Calculated properties

AuCu3Sn4 (P-3m1), (10-10) slab, 11.0 Å thick film by MACE-MPA-0 (machine-learned potential) → γ_surf 0.58 J/m^2
As2Sb2Se3Te3 (Cm), sheet, 1 layer by PBE+D3(BJ) → theoretical lowest direct bandgap 0.508 eV
BiSbSTe2 (R3m), 2D sheet, 2 layers thick by PBE+D3(BJ) → cleavage energy Ecl 0.45 J/m^2
KMn2As2 (I4/mmm) by LDA → maximum local spin moment 3.424 μ_B
Zn2SeTe (P3m1) by SevenNet-0 (machine-learned potential) (remark: without LO-TO splitting) → highest-frequency Γ mode without LO–TO splitting 185 1/cm
α-cristobalite GeO2 (P41212), Al substituting for Ge, 1 in 8 by PBEsol → lattice parameter a 5.042 Å, lattice constant c 7.130 Å, doped-site bond distance d_avg, averaged over the 4 nearest neighbours 1.751 Å, volume change per atom 2.453 %
hafnia (P42/nmc), (101) slab, 11.9 Å thick film by PBE → theoretical Eg 4.30 eV [expt.: bulk HfO2 (P21/c): band gap = 5.9 eV]
ordered MoS1.5Se0.5, P-for-S substitution (P_S) (site 2 of 3) in a sheet, x_P = 8.33% by r2SCAN (remark: doubtful) → ionization potential 5.66 eV
Ti2AlN (P63/mmc), Zn substituting for Al, 25% Zn by WC → electronic density of states near the Fermi level (within about 0.4 eV) 0.448 states/eV per atom
ordered Zr0.5Ti0.5S2 (P-3m1), neutral vacant Zr site (Va_Zr), 24-atom simulation cell by HSE06 (remark: doubtful: the moment doesn't fit the electron count, so bands are partly filled on this k-mesh) → theoretical width of the largest electronic gap close to EF 0.222 eV, theoretical gap between the highest occupied and lowest unoccupied levels 0.000 eV, net spin magnetization integrated over the cell 1 μ_B, maximum local spin moment 0.119 μ_B
nickel arsenide, slab cut parallel to the (11-20) plane, around 7 angstroms thick, outermost nickel swapped out for iron by AM05 → electronic density of states near the Fermi level (within about 0.2 eV) 0.771 states/eV per atom, spin polarization near the Fermi level -24.07 %, maximum local spin moment 1.544 μ_B
chalcopyrite CdSnSb2, In-for-Sn substitution (In_Sn), biaxial ε∥ = +0.75% on (001), 25% In by PBEsol (remark: doubtful) → lattice constant c 12.81 Å
InSbSeSTe, 2D sheet by r2SCAN (remark: doubtful) → conduction band minimum below the vacuum level 5.09 eV
ordered In0.5Ga0.5S (P-3m1) by PBE+D3(BJ) → atomic volume 23.9 Å³/atom
antiperovskite Y3InC, N-for-C substitution (N_C), x_N = 25% by r2SCAN+rVV10 → theoretical gap between the highest occupied and lowest unoccupied levels 0.000 eV
BiSb3Se2Te4 (P1), neutral Te vacancy (site 1 of 4), 30-atom cell by PBE+D3(BJ) → average outward displacement of the defect's nearest neighbors -0.180 Å, maximum host-atom displacement Δr_max 0.339 Å
Ta2NbN3 (Amm2), (010) slab, 7.3 Å thick film by PBEsol → nearest-neighbor distance averaged over all atoms 2.132 Å, geometric slab thickness excluding atomic radii 5.691 Å, shortest interatomic distance 2.036 Å
In6SbAs4P (Cm), neutral Sb interstitial, 36-atom cell by PBEsol → maximum host-atom displacement Δr_max 1.363 Å
Ag2Tl2AsCl (Pmn21) by SevenNet-0 (machine-learned potential) (remark: without LO-TO splitting) → highest-frequency Γ mode without LO–TO splitting 240 1/cm
MnAsO3 (R3m), (11-20) slab, 10.9 Å thick film by PBEsol → total magnetic moment per atom 0.80 μ_B/atom
AuAgIn (F-43m) by PBEsol → E_form -0.06 eV/atom
graphite (C) (P63/mmc), sheet, 1 layer by LDA → cleavage energy Ecl 0.15 J/m^2
Cu2Al5 (P-1), Si-for-Al substitution (Si_Al) (next to 8 Al and 4 Cu), on 1 of 25 sublattice sites by LDA → lattice parameter a 2.715 Å, unit-cell parameter b 6.044 Å, lattice constant c 6.515 Å, doped-site bond distance d_avg, averaged over the 12 nearest neighbours 2.690 Å, volume change per atom -0.441 %
ordered Hf1.5Ti0.5AlC (P3m1), Zr-for-Ti substitution (Zr_Ti), on 1 of 4 sublattice sites by PBEsol → electronic density of states near the Fermi level (within about 0.4 eV) 0.344 states/eV per atom